First-principles data

NaGeSb (R3m) by DFT (LDA) (remark: without LO-TO splitting) -> top optical phonon 223 cm-1
LiNi3 intermetallic (Pm-3m, No. 221) by DFT-PBEsol -> net moment 0.33 μB/atom
SrAlPt2Sn (I-4m2) by GAM -> density of states within about 0.2 eV of the Fermi level 0.493 states/eV per atom
magnesium mercury zinc selenide (MgHgZn2Se4) (I-42m, No. 121) by r2SCAN+D3(BJ) -> computed smallest direct gap 1.443 eV
HfSiO4 (I41/amd) by r2SCAN+D3(BJ) -> lowest optical phonon at the zone centre (negative if imaginary) 139.7 cm⁻¹, mean electronic relative permittivity 3.705, long-wavelength refractive index (mean over directions) 1.925, birefringence (extraordinary less ordinary index) 0.051; vs measured: HfSiO4 (phase not stated): electronic permittivity 3.8
hafnium niobium vanadium carbide (HfNbV2C4) (P2/m, No. 10) by HSEsol+SOC -> computed band gap 0.00 eV
Cu2NiO2 (R-3m) by DFT-HSE06 (remark: doubtful: it relaxed to a cell whose proportions differ from the given one's by over 8%) -> energy of formation -0.64 eV/atom
magnesium cadmium mercury telluride (Mg2Cd2HgTe5) (R3m, No. 160) by GW (G0W0@r2SCAN) -> computed smallest direct gap 1.412 eV
beryllium lead zinc telluride (Be2PbZnTe4) (P3m1, No. 156) by PBEsol+U -> volume 28.1 Å³/atom
Si3Ge7 (R3m), +2% biaxial strain in the (0001) plane, other dimensions held by PET-OMat-S (machine-learned potential) -> energy relative to the unstrained cell 9.195 meV/atom, mean in-plane stress, positive in tension 3.061 GPa
Mn3Rh (Pm-3m) by DFT-r2SCAN -> volume 11.3 Å³/atom
2H-MoTe2 (P63/mmc), +1.5% uniaxial strain along [1-100] by rev-vdW-DF2 -> mean transverse strain -0.326 %
Hg2CdSTe2 (Cm) by DFT-PBEsol -> volume 31.0 Å³/atom
NbAu2 intermetallic (P6/mmm, No. 191), under 8 GPa pressure by DFT (LDA) -> lowest optical phonon at the zone centre (negative if imaginary) 37.20 cm⁻¹
barium tin oxide (BaSn2O3) (Imma, No. 74) by DFT-PBEsol -> energy of formation -1.85 eV/atom
Fe3Al (Fm-3m) by MACE-MPA-0 (machine-learned potential) -> lowest optical phonon at the zone centre (negative if imaginary) 192.8 cm⁻¹
ZrTiSSe3 (P3m1, No. 156) by rVV10 -> bulk modulus 40 GPa
MnGa4 intermetallic (Pnnm, No. 58) by WC (remark: not the ground state) -> density of states within about 0.2 eV of the Fermi level 0.444 states/eV per atom, spin polarisation near the Fermi level -13.01 %, largest spin moment on one atom 3.297 μB; vs measured: MnGa4 (cubic PtHg4 type, Im-3m): ordered moment 0.8 μB (for Mn, 1.5 K, neutron powder diffraction)
AuSc2LiO2Te2 (P-4m2, No. 115) by MACE-MPA-0 (machine-learned potential) -> volume 18.2 Å³/atom
aluminum bromide (AlBr2) (C2/m, No. 12), cell parameters taken from GaBr2 by DFT (LDA) (remark: doubtful: it relaxed to a cell whose proportions differ from the given one's by over 8%) -> lowest optical phonon at the zone centre (negative if imaginary) 29.03 cm⁻¹
NiAg2Sn2 (P-6m2), on the lattice of NiCu2Sn2 by DFT-HSE06 -> density of states within about 0.2 eV of the Fermi level 0.185 states/eV per atom
HfPd3 intermetallic (Pm-3m, No. 221) by HSEsol -> computed band gap 0.00 eV
Mn2Gd2Si5Ge (Amm2, No. 38) by PET-OMat-S (machine-learned potential) -> energy of formation -0.48 eV/atom
magnesium cadmium zinc selenide (MgCd2ZnSe4) (R3m, No. 160) by DFT-PBEsol -> hole mass (harmonic mean over directions) 0.252 m_e, shear modulus (Hill average) 17.02 GPa, Young's modulus (Hill average) 46.11 GPa, elastic constant C11 78.82 GPa, elastic constant C12 39.77 GPa
palladium nickel germanide (PdNiGe) (P4/nmm, No. 129) by DFT (LDA) -> energy of formation -0.52 eV/atom
MnIr2 (Cmmm), +2.4% uniaxial strain along [010] by BEEF-vdW -> density of states within about 0.2 eV of the Fermi level 1.009 states/eV per atom, spin polarisation near the Fermi level 54.05 %, largest spin moment on one atom 2.942 μB, energy relative to the unstrained cell 7.044 meV/atom, uniaxial stress, positive in tension 6.857 GPa
strontium calcium silicide (SrCaSi) (F-43m, No. 216) by PET-OMat-S (machine-learned potential) -> shear modulus (Hill average) 19.78 GPa, Young's modulus (Hill average) 49.20 GPa, elastic constant C11 73.54 GPa, elastic constant C12 11.20 GPa, elastic constant C44 14.47 GPa, Poisson's ratio (Hill average) 0.244
Ga6InN5As2 (R3m, No. 160) by DFT-r2SCAN -> density 6.005 g/cm³, mean distance to the nearest neighbour 2.056 Å, lattice constant a 3.225 Å, lattice constant c 69.38 Å, mean distance from the N site to its 4 nearest neighbours 1.994 Å
Hf2Se4I3Br (P1, No. 1) by rVV10 -> hole mass (harmonic mean over directions) 1.491 m_e, shear modulus (Hill average) 10.89 GPa, Young's modulus (Hill average) 28.03 GPa, highest zone-centre vibration of the computed cell 288.4 cm⁻¹, energy of mixing from HfSe2I2 and HfSe2Br2 in the C2/m structure 5.663 meV/atom, Poisson's ratio (Hill average) 0.286
IrCuIn4 intermetallic (P4/mmm, No. 123) by DFT-HSE06 -> lowest optical phonon at the zone centre (negative if imaginary) 77.05 cm⁻¹
Ti2NbRhAl4 (Pmmm) by DFT-PBEsol -> elastic Debye temperature 459.6 K
W4GaInCu2O16 (C2, No. 5) by DFT-PBEsol -> computed band gap 0.76 eV